Calculated properties

Crystal; Case; Method; Volume per atom [Å³/atom]; observed
α-gallium; -1.2% biaxial strain in the (001) plane; RPBE; 21.3; unstrained Ga (Cmce): volume = 19.59 Å³/atom (diffraction)